DFT results

optB88-vdW predicts that NaCl-type PYb has a length of lattice vector a of 5.611 angstrom. Experimentally, PYb (Fm-3m) has a = 5.554 Å (NaCl type).
vdW-DF3-opt2, Reuss's bound, as under hydrostatic pressure gives CsH2O4P in P21/m a bulk modulus B_0 of 24 GPa.
optB88-vdW predicts that marcasite-type OsSb2 has a length of lattice vector a of 6.015 angstrom, a b of 6.777 angstrom and a c of 3.271 angstrom. In the lab, it shows a = 5.912, b = 6.653, c = 3.196 Å (diffraction, on the paper's own axes).
DFT (r2SCAN) gives sillenite Bi12GeO20 a bulk modulus B_0 of 62 GPa. In the lab, it shows a bulk modulus of 63 GPa (powder, synchrotron X-ray diffraction under pressure).
r²SCAN+rVV10 predicts that PbO-type FeSe has a v_L of 3.19 km s⁻¹, a transverse sound velocity v_t of 1.90 km s⁻¹ and a Debye characteristic temperature of 216 K. Experimentally, it has a Debye temperature of 223 K (in the orthorhombic phase below about 90 K, from the low-temperature heat capacity, on a single crystal).
r²SCANh predicts that cubic Laves phase Al2Gd has a μ_spin(Gd) of 7.29 μB.
r²SCAN+D3 gives layered CoLiO2 in R-3m a maximum Gamma-point phonon wavenumber with the LO-TO correction of 695 cm⁻¹.
PBE+D3 gives UO2 in Fm-3m an isotropic shear modulus of 91.6 GPa, a Young's modulus (isotropic average) of 240 GPa, a Poisson's ratio (polycrystalline average) of 0.308, an elastic constant C11 of 382 GPa, an elastic constant C12 of 121 GPa and an elastic constant C13 of 121 GPa. In the lab, it shows a shear modulus of 87 GPa (cubic, polycrystal, 293 K), a Young's modulus of 230 GPa (ceramic), a Poisson's ratio of 0.325 (CaF2 type, ceramic), a C11 of 396 GPa (cubic, single crystal, 298 K) and a C12 of 121 GPa (cubic, single crystal, 298 K).
optB86b-vdW gives AlB2-type MgB2 in P6/mmm an isotropic shear modulus of 120 GPa, a Young's modulus (isotropic average) of 284 GPa, a Poisson's ratio (polycrystalline average) of 0.182, an elastic constant C11 of 424 GPa, an elastic constant C12 of 57.2 GPa and an elastic constant C13 of 37.0 GPa. Experimentally, it has a shear modulus of 115.6 GPa (polycrystal, 295 K, resonant ultrasound spectroscopy), a Young's modulus of 273.5 GPa (ceramic, resonant ultrasound spectroscopy) and a Poisson's ratio of 0.183 (ceramic, resonant ultrasound spectroscopy).
DFT-PBE gives pyromorphite (ClO12P3Pb5) (remark: of the electrons alone, at long wavelengths) a refractive index n of 2.07 and a linear birefringence of 0.00220. In the lab, ClO12P3Pb5 (P63/m) shows a refractive index of 2.06 (pyromorphite, at 589 nm, mean index) and a size of the birefringence of 0.01 (pyromorphite, at 589 nm, uniaxial negative).
SCAN predicts that Cr3C2 in Pnma has an elastic constant C33 of 421 GPa, an elastic constant C44 of 212 GPa and an elastic constant C66 of 227 GPa.
MACE-MPA-0 (a learned potential that was trained on PBE), at its own relaxed structure and not DFT's gives Th3Si2 in P4/mbm a V/N of 26 A^3/atom. As measured, it has a volume of 25.50 Å³/atom (diffraction).
DFT (LDA) gives thorianite (O2Th) a length of lattice vector a of 5.522 angstrom. As measured, O2Th (Fm-3m) has a = 5.6 Å.
BEEF-vdW gives 3C-CSi (remark: without LO-TO splitting) a maximum zone-center phonon frequency (no LO-TO splitting) of 779 cm⁻¹. In the lab, it shows a highest zone-centre phonon of 797.5 cm⁻¹ (3C (zinc blende), 292 K, FTIR reflectance).
RPBE gives pyrochlore KO6Os2 a formation energy per atom of -1.1 eV/atom.
rVV10 gives spinel CdCr2O4 in Fd-3m a V/N of 12 A^3/atom. Experiment gives it a volume of 11.34 Å³/atom (diffraction).
vdW-DF3-opt2 predicts that V6O13 in C2/m (remark: in its own antiferromagnetic order) has a net spin moment of 0.0 μB per atom.
DFT (LDA) gives Cr2K3P3S12 in P21/c (remark: it relaxed far from the starting structure; in its own antiferromagnetic order) a net spin moment of 0.0 μB per atom.
rVV10 gives B2 HfRu in Pm-3m a length of lattice vector a of 3.266 angstrom. In experiments on it, a = 3.225 Å (diffraction).
PET-OMat (a learned potential that was trained on PBE), at its own relaxed structure and not DFT's gives ErCl3 in C2/m a formation energy per atom of -2.3 eV/atom. Measurements on it find a formation enthalpy of -959.5 kJ/mol.
PBE+D3 predicts that As2Zn in P21/c has a length of lattice vector a of 9.268 angstrom, a b of 7.657 angstrom, a c of 8.004 angstrom and a beta of 102.48 °. Measurements on it find a = 9.287, b = 7.691, c = 8.01 Å (X-ray diffraction, on the paper's own axes).
RPBE gives rock-salt YSb in Fm-3m an isotropic shear modulus of 33.7 GPa, a Young's modulus (isotropic average) of 84.3 GPa, a Poisson's ratio (polycrystalline average) of 0.250, an elastic constant C11 of 133 GPa, an elastic constant C12 of 18.0 GPa and an elastic constant C13 of 18.0 GPa.
vdW-DF3-opt2 predicts that tetragonal F2HK has a calculated direct gap E_g^dir of 7.09 eV.
r²SCANh gives B2Fe2O5 in P-1 (using the r2SCAN+U-optimized structure) a calculated direct gap E_g^dir of 2.48 eV. In experiments on it, the band gap is 3.6 eV (absorption edge from diffuse reflectance).
an optimally tuned hybrid with spin-orbit coupling gives Ba2InTe5Y in Cmc21 (r2SCAN+rVV10 optimized structure) a calculated E_gap of 1.6 eV. When it is measured, the band gap is 1.36 eV (powder, diffuse reflectance).
r²SCANh gives penroseite (NiSe2) a μ_spin(Ni) of 1.42 μB.
r²SCAN+U gives B2Ni3O6 in Pnnm (remark: in its own antiferromagnetic order) a net spin moment of 0.0 μB per atom.
r²SCAN with independent particles and HSE06's gap, where absorption reaches 1 per μm predicts that iridarsenite (As2Ir) (geometry: r2SCAN) (remark: by direct transitions alone, 0.35 eV above the indirect gap) has a calculated E_g (optical) of 1.66 eV. Experiment gives it an optical gap of 1.0 eV (300 K, direct, approximate).
B3LYP predicts that cubic GaMo4S8 has a net spin moment of 0.1 μB per atom.
HSEsol predicts that CaCuO7P2 in P21/c has a calculated direct gap E_g^dir of 4.22 eV.
B3LYP gives anti-CdCl2-type CY2 a length of lattice vector a of 3.657 angstrom and a c of 18.241 angstrom. Experimentally, CY2 (R-3m) has a = 3.625, c = 17.964 Å (diffraction).
DFT (r2SCAN) gives S2Zn in Pa-3 a formation energy per atom of -0.5 eV/atom.